Simulation summary

HSE06 predicts that beta′-Mg9Si5 has a computed bandgap energy of 0.2 eV.
When CdS (F-43m) is measured, the volume is 24.81 Å³/atom (diffraction). r2SCAN+rVV10 gives CdS (space group P63mc, hexagonal) a V/N of 25 A^3/atom.
r2SCAN+rVV10 gives stannite-type Ag2ZnSnS4 a V/N of 23 A^3/atom.
r2SCAN gives the SmRh3Si2 (11-21) surface (space group P6/mmm, hexagonal) a vacuum work function of 4.4 eV.
r2SCAN+rVV10 predicts that K2PtCl6-type Rb2ZrCl6 has a magnetic moment per atom of 0.0 μB per atom.
HSE06 predicts that CaBi2Te4 (space group R-3m) has a computed smallest direct gap of 1.25 eV and a computed band gap with SOC of 0.13 eV.
RPBE gives the (111) surface of Fe3Co (space group P4/mmm) a surface energy σ of 2.2 J/m^2.
r2SCAN+rVV10 gives Cu3Ga3Te4Se2 (space group C2, monoclinic) a ρ_calc of 5.89 g cm⁻³, a signed distance to the hull of all other phases (positive above) of 17 meV/atom and an energy of cohesion of 3.44 eV atom⁻¹.
r2SCAN gives Fe9Co7 (space group Pm-3m, cubic) a ρ_calc of 8.35 g cm⁻³, a signed distance to the hull of all other phases (positive above) of -5 meV/atom, an energy of cohesion of 4.89 eV atom⁻¹ and a DOS(EF) of 0.21 per eV per atom.
r2SCAN+rVV10 gives Tl3TaTe4 (space group I-43m, cubic) a V/N of 36 A^3/atom.
r2SCAN gives Y6RuO12 (space group R-3, rhombohedral) a V/N of 13 A^3/atom.
r2SCAN predicts that ZrV2Al4 (space group I4/mmm) has a max. atomic moment of 1.49 μ_B, a Js of 0.00 T, a Fermi-level spin polarization magnitude of 0.00 % and an energy advantage of parallel spin alignment over the best alternative arrangement of -135 meV per magnetic atom.
r2SCAN, against HSE06's band edges predicts that vanadium incorporated on the titanium sublattice in Ruddlesden-Popper Sr2TiO4 (space group I4/mmm, tetragonal) has a donor transition level below the conduction band minimum of 1.21 eV, an acceptor ionization energy of 3.10 eV and a depth of the defect's deepest level from the nearer band edge of 1.21 eV.
r2SCAN+rVV10 gives Sb3AsTe6 (space group P21/m, monoclinic) a computed bandgap energy of 0.2 eV.
HSE06 predicts that yavapaiite-type BaGe(PO4)2 (space group C2/m) has a computed smallest direct gap of 6.65 eV.
HSE06 predicts that Ba3Sn2 (space group R-3, rhombohedral) has a ρ_calc of 4.76 g cm⁻³ and a signed distance to the hull of all other phases (positive above) of 68 meV/atom.
r2SCAN predicts that ZrRhAs (space group F-43m, cubic) has a computed smallest direct gap of 1.69 eV.
r2SCAN predicts that Cu2Mg28InAlO32 (space group Cmmm, orthorhombic) (temperature: 300, carriers: electrons, doping: 19) has a ħω_po of 78 meV and an input longitudinal modulus for the AMSET calculation of 322 GPa.
HSE06 predicts that Ra2ZrS4 (space group I4/mmm) has a computed smallest direct gap of 1.60 eV and a computed band gap with SOC of 1.52 eV.
LDA predicts that CaNi3ZnAl (space group P-6m2, hexagonal) has a ρ_calc of 6.11 g cm⁻³, a signed distance to the hull of all other phases (positive above) of 37 meV/atom and a DOS(EF) of 0.47 per eV per atom.
r2SCAN+rVV10 predicts that TiSCl (space group Pmmn, orthorhombic) has a sliding energy barrier of 5.42 meV/Å^2 and a barrier height for layer gliding (at the higher-barrier gap where there are two) of 5.42 meV/Å^2.
HSE06 predicts that K2ZnO2 (space group Ibam, orthorhombic) has a computed smallest direct gap of 3.82 eV.
r2SCAN gives YTi2Fe9 (space group R-3m, rhombohedral) a modulus of rigidity of 85 GPa and an E-modulus of 212 GPa.
r2SCAN gives Rh2Cu (space group P-3m1, trigonal) a ΔHf of 0.0 eV atom⁻¹.
r2SCAN gives Sc11Ir4 (space group Fm-3m, cubic) a ρ_calc of 7.05 g cm⁻³, a signed distance to the hull of all other phases (positive above) of -47 meV/atom, an energy of cohesion of 5.60 eV atom⁻¹ and a DOS(EF) of 0.85 per eV per atom.
G₀W₀@r2SCAN gives alacranite (As8S9) (space group P2/c, monoclinic) (gap: G0W0, wavelength: 589, thickness: 500) a computed G₀W₀ quasiparticle gap to which the spectrum is aligned of 2.84 eV.
r2SCAN predicts that the (10-12) surface of PaPt2Al (space group P63/mmc) has a surface energy σ of 1.7 J/m^2.
In the lab, GeTe (R3m) shows an optical gap of 0.5 eV and a density of 6.19 g/cm³ (rhombohedral). r2SCANh gives alpha-GeTe a computed smallest direct gap of 1.20 eV, a computed band gap with SOC of 0.71 eV, a ρ_calc of 5.91 g cm⁻³ and a signed distance to the hull of all other phases (positive above) of 45 meV/atom.
r2SCAN predicts that the (001) surface of Tm2SnTe (space group I41/amd) has a surface energy σ of 0.6 J/m^2.
a fit to the RPA's screening (on r2SCAN's bands) gives LiNbO3-type ZnSnO3 (space group R3c) a range-separation parameter of 1.46 Å⁻¹.
r2SCAN gives Ra2SiS4 (space group Pnma, orthorhombic) a ΔHf of -1.8 eV atom⁻¹.
r2SCAN+U predicts that Ca3Ru2O7 (space group Cmc21) has a ΔHf of -2.2 eV atom⁻¹.